First-principles data

Q: What does PBE0@PBE give for ordered W0.5Mo0.5Te2 (Cc, #9)?
A: The theoretical smallest direct gap is 1.940 eV.

Task: estimate the LDA (VWN) result for WS2 (P6_3/mmc, #194) (biaxially strained by +3% in the (0001) plane).
Answer: theoretical smallest direct gap 1.447 eV
In the lab, unstrained WS2 (P63/mmc) shows a smallest direct gap of 1.98 eV (300 K, A exciton transition energy, exciton binding not added).

Task: estimate the HSE06@PBE result for TaNbO5 (P21/m) (+3.38% shear strain between [010] and [100]).
Answer: theoretical smallest direct gap 4.781 eV

Q: What does LDA (VWN) give for ordered SnS0.5Se1.5 (P-3m1, #164) (biaxially strained by -0.5% in the (0001) plane)?
A: The theoretical smallest direct gap is 0.843 eV.

Q: What does GW (G₀W₀@PBE) give for LiIO3 (P63)?
A: The theoretical smallest direct gap is 5.582 eV.

Q: What does GW (G₀W₀@PBEsol) give for cubic perovskite NaTaO3?
A: The theoretical smallest direct gap is 4.504 eV.
Measurements on NaTaO3 (orthorhombic perovskite, Pnma) find a band gap of 4.0 eV.

Q: What does GW (G₀W₀@PBE) give for ordered Si0.5Ge0.5 (P3m1, #156)?
A: The theoretical smallest direct gap is 1.124 eV.

Task: estimate the HSE06 result for Ag5Ti2F13 (C2/m) (+1.5% biaxial strain in the (001) plane).
Answer: theoretical smallest direct gap 3.661 eV

Task: estimate the r²SCAN result for cubic PbZrO3 (Pm-3m, #221) (optimization started from an orthorhombic Pmmm cell).
Answer: theoretical smallest direct gap 2.856 eV

Q: What does r²SCAN give for a nanosheet of WSSe (under an in-plane biaxial strain of +2%)?
A: The theoretical smallest direct gap is 1.550 eV.

Q: What does HSE06@PBE give for HfO2 (P4_2/nmc, #137) (biaxially strained by -0.75% in the (001) plane)?
A: The theoretical smallest direct gap is 6.560 eV.
In experiments on unstrained HfO2 (monoclinic, P21/c), the smallest direct gap is 5.61 eV (powder, 300 K, diffuse reflectance).

Q: What does r2SCANh give for IrCo3GeSi3 (R3, #146) (ε_[11-20] = +3%, uniaxial) (remark: doubtful: the step to a band edge, which was taken from another method's bands, may not hold here)?
A: The theoretical smallest direct gap is 0.368 eV.

Task: estimate the PBE0@PBE result for a nanosheet of InTe (under an in-plane biaxial strain of -2%).
Answer: theoretical smallest direct gap 3.068 eV

Task: estimate the PBEsol result for SnGeN2 (Ima2) (-0.75% biaxial strain in the (001) plane).
Answer: theoretical smallest direct gap 1.460 eV

Q: What does GW (G₀W₀@PBE) give for WMoS2Se2 (Pm, #6)?
A: The theoretical smallest direct gap is 1.915 eV.
In experiments on WMoS2Se2 (alloy, P63/mmc), the optical gap is 1.74 eV (nanostructure, UV-Vis absorbance).

Q: What does PBE0@PBE give for KYS2 (R-3m, #166)?
A: The theoretical smallest direct gap is 4.931 eV.